Ni5SiAs (P4/mmm) by r2SCAN -> lattice constant a 3.577 Å, lattice constant c 6.329 Å, density 8.128 g/cm³, mean distance to the nearest neighbour 2.370 Å, mean distance from Si to its 12 nearest neighbours 2.465 Å
AlCoNb (I4mm, No. 107), Hf_Nb center, 1 out of 9 by r2SCAN -> lattice constant a 2.910 Å, lattice constant c 10.16 Å, mean distance from the doped site to its 14 nearest neighbours 2.898 Å, change in volume per atom 0.872 %
GaInCu2Se2Te2 (C2, No. 5) by r2SCAN -> lattice constant a 8.379 Å, lattice constant b 11.81 Å, lattice constant c 5.924 Å, β of the conventional cell 134.9 °
RhTiAs (F-43m, No. 216) by HSE06 -> lattice constant a 5.824 Å, density 7.590 g/cm³, mean distance to the nearest neighbour 2.522 Å, mean distance from As to its 4 nearest neighbours 2.522 Å
Ga4NPAs2 (I-42m, No. 121) by r2SCAN -> lattice constant a 5.332 Å, lattice constant c 10.55 Å
TiZr5N6 (P-3m1, No. 164) by r2SCAN -> lattice constant a 3.208 Å, lattice constant c 15.67 Å
PbSe2 (I4/mcm, No. 140) by r2SCAN -> lattice constant a 6.475 Å, lattice constant c 7.809 Å [lab value: a = 6.427, c = 7.703 Å (powder X-ray diffraction)]
Bi2MgO6 (P42/mnm, No. 136), Pb_Bi center, doped with 6.25% lead by r2SCAN -> lattice constant a 4.850 Å, lattice constant c 9.768 Å, mean distance from the doped site to its 6 nearest neighbours 2.161 Å, change in volume per atom 0.358 %
PdZn3 (C2/m) by r2SCAN -> lattice constant a 5.353 Å, lattice constant b 5.353 Å, lattice constant c 8.191 Å
Ag8SF6 (R-3) by r2SCAN -> lattice constant a 9.144 Å, lattice constant c 9.893 Å
CuH3NCl (I213), O substituting for Cl, 1 in 8 by r2SCAN -> lattice constant a 8.201 Å, mean distance from the doped site to its nearest neighbour 1.739 Å, change in volume per atom -5.655 %
GaCoFeZr (F-43m, No. 216) by PBEsol -> lattice constant a 5.959 Å